{"compound": "rhombohedral Cu4 P10 Sn1", "space_group": "R3m, No. 160", "method": "GW (G₀W₀@r2SCAN)", "calculated minimum direct band gap [eV]": 1.43, "calculated energy gap including spin-orbit interaction [eV]": 0.98, "calculated spin-orbit-corrected direct band-gap energy [eV]": 1.43}
{"compound": "trigonal Ag2 Rb1 S4 Sb1", "space_group": "P3221, No. 154", "system": "r2SCAN+rVV10 optimized structure", "method": "evGW0", "calculated minimum direct band gap [eV]": 2.44}
{"compound": "chalcopyrite CuGaTe2", "space_group": "I-42d, No. 122", "system": "r2SCAN+rVV10 optimized structure", "method": "G₀W₀@r2SCAN, plus r2SCAN's shift by spin-orbit coupling", "calculated minimum direct band gap [eV]": 1.23, "lab value": "band gap = 1.24 eV (chalcopyrite)"}
{"compound": "orthorhombic BaV2O6·H2O", "space_group": "P212121, No. 19", "system": "at the r²SCAN equilibrium geometry", "method": "G₀W₀@r2SCAN, plus r2SCAN's shift by spin-orbit coupling", "calculated minimum direct band gap [eV]": 5.42}
{"compound": "rhombohedral Ag1 As1 Se2", "space_group": "R-3m, No. 166", "system": "at the r²SCAN equilibrium geometry", "method": "evGW0", "calculated minimum direct band gap [eV]": 1.13, "lab value": "Ag1 As1 Se2 (rocksalt (B1), Fm-3m): band gap = 0.9 eV"}
{"compound": "tetragonal Ag1 As1 O4 Zn1", "space_group": "I-4, No. 82", "method": "GW (G₀W₀@r2SCAN)", "calculated minimum direct band gap [eV]": 4.43, "quasiparticle weight at the valence band maximum": 0.77, "Z factor at the conduction band edge": 0.83, "calculated energy gap including spin-orbit interaction [eV]": 3.73, "calculated spin-orbit-corrected direct band-gap energy [eV]": 4.37}
{"compound": "triclinic Ba1 F1 O4 Ru1", "space_group": "P-1, No. 2", "method": "HSE06", "calculated minimum direct band gap [eV]": 1.87}
{"compound": "Cs3LiU2Te6", "space_group": "C2/m", "method": "HSE06", "calculated minimum direct band gap [eV]": 1.51}
{"compound": "Ag2MoO4", "space_group": "Fd-3m", "method": "GW (G₀W₀@r2SCAN)", "calculated minimum direct band gap [eV]": 3.92, "calculated energy gap including spin-orbit interaction [eV]": 3.84, "calculated spin-orbit-corrected direct band-gap energy [eV]": 3.84, "lab value": "optical gap = 3.38 eV (the highest of five samples, the lowest being 3.30 eV, at an unstated temperature, by diffuse reflectance, on a powder)"}
{"compound": "As1.533Bi0.467Te3", "space_group": "R-3m, No. 166", "system": "chemically disordered alloy", "method": "HSE06", "calculated minimum direct band gap [eV]": 0.86, "calculated bowing parameter b of the energy gap [eV]": -0.35}
{"compound": "hexagonal La2O3", "space_group": "P-3m1", "method": "GW (G₀W₀@r2SCAN)", "calculated minimum direct band gap [eV]": 5.77, "calculated energy gap including spin-orbit interaction [eV]": 5.57, "calculated spin-orbit-corrected direct band-gap energy [eV]": 5.76, "lab value": "band gap = 5.4 eV; La2O3 (C-form, Ia-3): optical gap = 5.6 eV (film, onset of strong absorption, UV absorption edge)"}
{"compound": "rhombohedral Bi1 Ca2 O6 Zr1", "space_group": "R3, No. 146", "method": "HSE06", "calculated minimum direct band gap [eV]": 1.18, "calculated energy gap including spin-orbit interaction [eV]": 1.04}
{"compound": "La2N2S", "space_group": "C2/c", "method": "GW (G₀W₀@r2SCAN)", "calculated minimum direct band gap [eV]": 1.38, "calculated energy gap including spin-orbit interaction [eV]": 1.32, "calculated spin-orbit-corrected direct band-gap energy [eV]": 1.38}
{"compound": "CsCu5S3", "space_group": "Pmma", "method": "GW (G₀W₀@r2SCAN)", "calculated minimum direct band gap [eV]": 1.21, "quasiparticle weight at the valence band maximum": 0.71, "Z factor at the conduction band edge": 0.74, "calculated energy gap including spin-orbit interaction [eV]": 1.19, "calculated spin-orbit-corrected direct band-gap energy [eV]": 1.20, "lab value": "band gap = 1.41 eV (UV-vis diffuse reflectance)"}
{"compound": "chalcopyrite AgGaSe2", "method": "GW (G₀W₀@r2SCAN)", "calculated minimum direct band gap [eV]": 1.66, "calculated energy gap including spin-orbit interaction [eV]": 1.63, "calculated spin-orbit-corrected direct band-gap energy [eV]": 1.63, "lab value": "band gap = 1.76 eV (powder, room-temperature reflectance), band gap = 1.83 eV (direct)"}
{"compound": "MnPdF6", "space_group": "R-3", "method": "HSE06", "calculated minimum direct band gap [eV]": 3.35}
{"compound": "tetragonal Ag5 Cs1 Te3", "space_group": "P42/mnm, No. 136", "system": "r2SCAN+rVV10 optimized structure", "method": "G₀W₀@r2SCAN", "calculated minimum direct band gap [eV]": 0.56}
{"compound": "Cu2HgSiTeS3", "space_group": "Cm", "method": "GW (G₀W₀@r2SCAN)", "calculated minimum direct band gap [eV]": 1.19, "calculated energy gap including spin-orbit interaction [eV]": 1.17, "calculated spin-orbit-corrected direct band-gap energy [eV]": 1.17}
{"compound": "Ag2CdGeTe4", "space_group": "I-4", "method": "GW (G₀W₀@r2SCAN)", "calculated minimum direct band gap [eV]": 0.88, "calculated energy gap including spin-orbit interaction [eV]": 0.68, "calculated spin-orbit-corrected direct band-gap energy [eV]": 0.68}
{"compound": "orthorhombic Al1 Co1 F5", "space_group": "Immm, No. 71", "method": "HSE06", "calculated minimum direct band gap [eV]": 5.19}
{"compound": "monoclinic Au3 Cl4 Cs8", "space_group": "C2/m, No. 12", "method": "HSE06", "calculated minimum direct band gap [eV]": 0.48}
{"compound": "tetragonal K2 O6 Pa1 Pu1", "space_group": "P4/mmm, No. 123", "method": "r2SCAN", "calculated minimum direct band gap [eV]": 1.29}
{"compound": "Cu2HgSiS4", "space_group": "Pmn21", "method": "GW (G₀W₀@r2SCAN)", "calculated minimum direct band gap [eV]": 1.57, "calculated energy gap including spin-orbit interaction [eV]": 1.57, "calculated spin-orbit-corrected direct band-gap energy [eV]": 1.57}
{"compound": "Ba4AsSe2", "space_group": "Cmcm", "method": "HSE06", "calculated minimum direct band gap [eV]": 0.27}